DFT results

ZrCd (space group P4/nmm) | r²SCAN | volume 21.8 Å³/atom
PbNa2O3 (space group No. 12) | r²SCAN | volume 13.0 Å³/atom
Zr2Hf2CN3 (space group No. 166) | GGA-PBEsol | volume 11.9 Å³/atom
WGeAs (space group No. 12) | r2SCAN+rVV10 | volume 16.7 Å³/atom
LiH (space group No. 194) | r²SCAN | volume 8.2 Å³/atom; vs measured: LiH (Fm-3m): volume 8.16 Å³/atom (diffraction)
TaO2I (space group No. 63), without spin polarization | r2SCAN+rVV10 | volume 20.8 Å³/atom
YAuC (space group P63/mmc) | r²SCAN | volume 16.5 Å³/atom
KHoTi2O6 (space group Pmc21) | r²SCAN | volume 11.5 Å³/atom
La3LuO (space group Pm-3m) | r²SCAN | volume 27.6 Å³/atom
NiPo2 (space group No. 164) | r²SCAN | volume 25.9 Å³/atom
ThGeO4 (space group No. 40), without spin polarization | r²SCAN | volume 13.9 Å³/atom; vs measured: ThGeO4 (I41/amd): volume 14.24 Å³/atom (diffraction)
OsTi6Ge (space group No. 200) | r²SCAN | volume 15.9 Å³/atom
L12 FePt3 (space group Pm-3m) | r²SCAN | volume 14.7 Å³/atom; vs measured: volume 14.42 Å³/atom (diffraction)
In2Mg2Li (space group No. 63) | GGA-PBEsol | volume 21.2 Å³/atom
YBC (space group C2/m) | r2SCAN+rVV10 | volume 14.2 Å³/atom
Cs2SrPbF6 (space group Pc) | r²SCAN | volume 21.8 Å³/atom
Sc2Se3 (space group No. 70) | r²SCAN | volume 24.2 Å³/atom
CaZnGeO4 (space group I-4) | r²SCAN | volume 14.9 Å³/atom
Li4Mn2CuAs3 (space group P63/mmc) | r²SCAN | volume 16.9 Å³/atom
Hf2ZnN (space group P63/mmc) | r²SCAN | volume 15.5 Å³/atom
CaAg2Al3 (space group P6/mmm) | r²SCAN | volume 19.2 Å³/atom
SrB2C6 (space group No. 42) | r²SCAN | volume 12.4 Å³/atom
PdSiSe3 (space group No. 12) | rev-vdW-DF2 | volume 23.9 Å³/atom
ZnKSb (space group No. 62) | HSE06+D3 | volume 24.9 Å³/atom; vs measured: ZnKSb (P63/mmc): volume 31.24 Å³/atom (diffraction)